Computed values

tetragonal BaCu2As2(101) in I4/mmm, #139, 7.9 Å thin film; PBE; density of states within about 0.2 eV of the Fermi energy: 0.458 states/eV per atom
monoclinic zirconium dioxide(010) in P21/c, #14, 10.5 Å thin film; rigid-ion Morse (force field); surface energy σ: 3.87 J/m² [experiment: ZrO2 (monoclinic, P21/c): mean surface energy = 3.4 J/m² (surface enthalpy, anhydrous surface, averaged over facets, calorimetry on nanoparticles)]
tetragonal WGe2 (tungsten digermanide) in I4/mmm, #139; PBEsol; cell length a: 3.305 angstrom; lattice constant c: 8.192 angstrom; density: 12.22 g/cm^3; mean distance to the closest neighbouring atom: 2.675 angstrom; separation of the closest pair of atoms: 2.667 angstrom [experiment: a = 3.32, c = 8.192 Å (β, MoSi2 type, synthesised at high pressure), density = 12.1 g/cm³ (MoSi2 type, X-ray density, Ge-rich limit of homogeneity range, X-ray powder diffraction)]
cubic CdO (cadmium(II) oxide) in F-43m, #216, Cd_i^0, O-rich case, periodic cell with 32 atoms; SevenNet-0 (machine-learned potential); defect formation enthalpy ΔH_f: 3.49 eV
hexagonal Ti2Ga(10-10) in P63/mmc, #194, 3.9 Å thin film; PBEsol; mean distance to the closest neighbouring atom: 2.585 angstrom; film thickness (nucleus to nucleus): 2.574 angstrom; separation of the closest pair of atoms: 2.530 angstrom
monoclinic In6PAs5 in P2, #3, Si_As (site 3 of 3), 1/10 substitution; LDA; cell length a: 5.993 angstrom; b: 5.983 angstrom; lattice constant c: 9.486 angstrom; average nearest-neighbor distance at the 4-coordinate dopant site: 2.542 angstrom; relative change in mean atomic volume: -0.563 %
tetragonal Ge5SiN8 in I-4, #82, In_Ge (site 2 of 2), 1/10 substitution; r2SCAN; total spin magnetic moment of the cell: 1 Bohr magnetons
trigonal Ga4TeSe3 in P3m1, #156, Va_Se^0 (site 3 of 3), simulation box of 32 atoms; PBE+D3(BJ); mean radial displacement of the defect's first coordination shell (positive outward): -0.192 angstrom; maximum host-atom displacement: 0.194 angstrom
cubic LiH (lithium hydride) in Fm-3m, #225, (110) face, 4.2 Å thin film; PBEsol; surface energy σ: 0.86 J/m²
orthorhombic KMg2Zn2AsO3 in Amm2, #38; MS2 (remark: doubtful: it includes the strain energy of another functional's geometry); ΔE_f: -1.32 eV/atom
Li4SiGeO6 in Cm, (010) surface, 9.5 Å film; HSE06@PBE; calculated smallest direct gap: 6.035 eV
orthorhombic TiNiSi2(100) in Pmn21, #31, 7.6 Å thin film; vdW-DF-cx; workfunction: 4.22 eV
tetragonal V2RuFe(110) in P4/mmm, #123, 8.3 Å thin film; PBEsol; mean distance to the closest neighbouring atom: 2.413 angstrom; film thickness (nucleus to nucleus): 6.270 angstrom; separation of the closest pair of atoms: 2.260 angstrom
cubic indium(III) arsenide in F-43m, #216, P_As, 1/16 substitution; PBE; energy of substitution: 0.05 eV
orthorhombic ThPd in Pnma, #62, Au_Pd, 1/16 substitution; PBEsol; energy of substitution: 0.21 eV
orthorhombic germanium monoselenide, 2D sheet, thickness of 4 layers; RPBE; CBM depth below vacuum: 3.49 eV [experiment: GeSe (Pnma): electron affinity = 4.27 eV (ionisation energy less the band gap)]